With vdW-DF3-opt2, we obtain for Ga₄SnSe₇ (space group Pc, #7) an a-axis length of 7.627 angstrom, a unit cell dimension b of 6.696 angstrom, a cell length c of 13.096 angstrom and a lattice parameter β of 107.11 deg. Experiment gives it a = 7.577, b = 6.666, c = 13.023 Å (293 K, X-ray diffraction, on the paper's own axes).

Calculations on cerussite (lead carbonate) with vdW-DF3-opt2 yield an a-axis length of 6.073 angstrom, a unit cell dimension b of 5.201 angstrom and a cell length c of 8.526 angstrom. Experiment gives it a = 6.141, b = 5.179, c = 8.492 Å (diffraction, on the paper's own axes).

Calculations on LiIn (space group Fd-3m) with MS2 yield an a-axis length of 6.788 angstrom. When LiIn (Fd-3m) is measured, a = 6.786 Å.

Calculations on bertrandite Be₄Si₂O₇(OH)₂ with rev-vdW-DF2 yield an a-axis length of 8.731 angstrom, a unit cell dimension b of 15.207 angstrom and a cell length c of 4.584 angstrom. When it is measured, a = 8.713, b = 15.268, c = 4.568 Å (diffraction, on the paper's own axes).

With SCAN, we obtain for α-potassium bifluoride an a-axis length of 5.580 angstrom and a cell length c of 6.681 angstrom. Measurements on it find a = 5.67, c = 6.81 Å (tetragonal).

Calculations on B20 cobalt monosilicide with r²SCAN yield an a-axis length of 4.384 angstrom. Experiment gives it a = 4.45 Å (cP8).

Calculations on monoclinic KClO3 (space group P21/m) with r2SCAN0 yield an a-axis length of 4.617 angstrom, a unit cell dimension b of 5.562 angstrom, a cell length c of 6.892 angstrom and a lattice parameter β of 107.89 deg. In the lab, KClO3 (P21/m) shows a = 4.657, b = 5.591, c = 7.099 Å (single crystal, single-crystal X-ray diffraction, on the paper's own axes).

With r2SCAN+D3, we obtain for (NH4)6Sb4(SO4)3F12 (space group P3) an a-axis length of 16.867 angstrom and a cell length c of 7.437 angstrom. Experiment gives it a = 17.104, c = 7.543 Å (trigonal, single crystal, 298 K, X-ray diffraction).

Calculations on LaAgSb₂ (space group P4/nmm, #129) with revPBE+D3 yield an a-axis length of 4.362 angstrom and a cell length c of 10.543 angstrom. In the lab, it shows a = 4.394, c = 10.868 Å (tetragonal layered, single crystal, 240 K, single-crystal X-ray diffraction).

With r2SCAN+D3, we obtain for vacancy-ordered double perovskite cesium tellurium bromide an a-axis length of 10.929 angstrom. When it is measured, a = 10.873 Å (diffraction).

With HSE06+D3, we obtain for lanthanum vanadate (space group P2₁/c, #14) an a-axis length of 6.655 angstrom, a unit cell dimension b of 7.212 angstrom, a cell length c of 8.313 angstrom and a lattice parameter β of 125.77 deg. Measurements on it find b = 7.283 Å (powder XRD at ambient pressure, on the paper's own axes).

Calculations on D023 zirconium trialuminide with r2SCANh yield an a-axis length of 3.996 angstrom and a cell length c of 17.198 angstrom. Experiment gives it a = 4.014, c = 17.315 Å (powder X-ray diffraction).

With vdW-DF3-opt2, we obtain for GdPt (space group Pnma, #62) an a-axis length of 7.109 angstrom, a unit cell dimension b of 4.493 angstrom and a cell length c of 5.600 angstrom. In the lab, it shows a = 7.088, b = 4.499, c = 5.591 Å (polycrystal, diffraction, on the paper's own axes).

Calculations on LuCo₃B₂ (space group P6/mmm, #191) with revPBE+D3 yield an a-axis length of 4.894 angstrom and a cell length c of 2.968 angstrom. In experiments on LuCo3B2 (P6/mmm), a = 4.959, c = 3.035 Å (diffraction).

Calculations on thallium(III) oxide (space group Ia3̄, #206) with r²SCAN yield an a-axis length of 10.612 angstrom. Experimentally, it has a = 10.59 Å (D5_3 (bixbyite type), diffraction).

With revPBE, we obtain for scheelite-type barium tungstate (space group I4₁/a, #88) an a-axis length of 5.751 angstrom and a cell length c of 13.098 angstrom. Experimentally, it has a = 5.64, c = 12.689 Å (tetragonal).

Calculations on Nd3Ni13B2 (space group P6/mmm) with HSE06+D3 yield an a-axis length of 4.899 angstrom and a cell length c of 10.891 angstrom. In the lab, it shows a = 5.026, c = 10.959 Å (298 K).

With vdW-DF2, we obtain for TiRh (space group P4/mmm, #123) an a-axis length of 3.031 angstrom and a cell length c of 3.471 angstrom. In experiments on it, a = 2.95, c = 3.36 Å (tetragonally distorted CsCl type).

Calculations on rhombohedral potassium iodate with RPBE (remark: it relaxed far from the starting structure) yield an a-axis length of 6.492 angstrom and a cell length c of 9.147 angstrom.

Calculations on Heusler LiPd₂Ge with AM05 yield an a-axis length of 5.981 angstrom. Experiment gives it a = 6.008 Å (Heusler L21, 300 K, powder XRD).

With PBE+D3, we obtain for titanium oxybromide (space group Pmmn, #59) an a-axis length of 3.350 angstrom, a unit cell dimension b of 4.021 angstrom and a cell length c of 7.889 angstrom. Experiment gives TiOBr (Pmmn) a = 3.485 Å (short in-plane axis, on the paper's own axes).

Calculations on Pd3Pb (space group Pm-3m) with r²SCAN yield an a-axis length of 4.071 angstrom. In experiments on it, a = 4.01 Å (L1_2 (AuCu3 type)).

Calculations on lutetium nickel borocarbide (space group I4/mmm, #139) with MS2 yield an a-axis length of 3.437 angstrom and a cell length c of 10.512 angstrom. Measurements on LuNi2B2C (I4/mmm) find a = 3.463 Å (298 K).

With GGA-PBEsol, we obtain for Ruddlesden-Popper Ba₃Zr₂S₇ (space group P4₂/mnm, #136) an a-axis length of 7.052 angstrom and a cell length c of 25.036 angstrom. Experimentally, it has a = 7.071, c = 25.418 Å (n=2 Ruddlesden-Popper, tetragonal, single crystal, 100 K, single-crystal X-ray diffraction).